Calculated properties

| formula | symmetry | system | theory | remark | calculated bandgap [eV] | measured |
|---|---|---|---|---|---|---|
| rutile GeO<sub>2</sub> | - | +1.5% strain applied along the [110] axis | LDA | - | 1.05 | unstrained GeO2 (rutile, P42/mnm): band gap 4.68 eV |
| Ga<sub>2</sub>AlN<sub>3</sub> | P3m1 | biaxial ε<sub>∥</sub> = +1%, (11-20) plane | PBEsol | - | 2.24 | Ga2AlN3 (alloy, P63mc): band gap 4.09 eV (film, photoluminescence peak) |
| ordered RuGe<sub>0.5</sub>Si<sub>0.5</sub> | P2<sub>1</sub> | -0.75% strain applied along the [010] axis | HSE06 | doubtful: the step to a band edge, which was taken from another method's bands, may not hold here | 0.60 | unstrained RuGe0.5Si0.5 (alloy, P213): band gap 0.2 eV (electrical transport) |
| Cu2CdSnO4 | C2/m | -2% biaxial strain in the (001) plane | HSE03 | - | 1.41 | - |